{"compound": "CoMo3", "space_group": "Immm, no. 71", "system": "+0.5% uniaxial strain along [001]", "method": "SevenNet-l3i5 (machine-learned potential)", "lowest optical phonon at the zone centre (negative if imaginary) [cm⁻¹]": 71.20}
{"compound": "ordered Cd0.8Mg0.2S0.8Se0.2", "space_group": "R3m, no. 160", "system": "+1.6% biaxial strain in the (11-20) plane", "method": "rev-vdW-DF2", "calculated smallest direct gap [eV]": 0.621}
{"compound": "anatase-type ZrO2", "system": "at 8 GPa", "method": "DD-RSH-CAM", "calculated smallest direct gap [eV]": 7.271, "observed": "ZrO2 (monoclinic, P21/c) at ambient pressure: smallest direct gap = 5.3 eV (electron energy loss spectroscopy)"}
{"compound": "Mo4GaC2As", "space_group": "P-6m2, no. 187", "method": "PBEsol", "formation energy [eV/atom]": -0.2}
{"compound": "ScIn2N3", "space_group": "P-3m1, no. 164", "system": "-0.5% biaxial strain in the (0001) plane", "method": "HSE06", "calculated band gap [eV]": 2.2}
{"compound": "ordered Zn2Ta0.5Nb0.5N3", "space_group": "Cm, no. 8", "method": "r2SCAN+D3(BJ)-ATM", "remark": "doubtful", "hole mass (harmonic mean over directions) [m_e]": 1.593}
{"compound": "YGaSi2", "space_group": "P4/mmm", "method": "MACE-MPA-0 (machine-learned potential)", "elastic constant C44 [GPa]": 42.85, "Poisson's ratio (Hill average)": 0.335, "longitudinal speed of sound in a polycrystal [km/s]": 5.154, "transverse speed of sound in a polycrystal [km/s]": 2.565, "elastic Debye temperature [K]": 324.1}
{"compound": "CdLaAuGa", "space_group": "F-43m, no. 216", "method": "r²SCAN", "remark": "doubtful", "mean Fermi velocity [10⁵ m/s]": 8.751}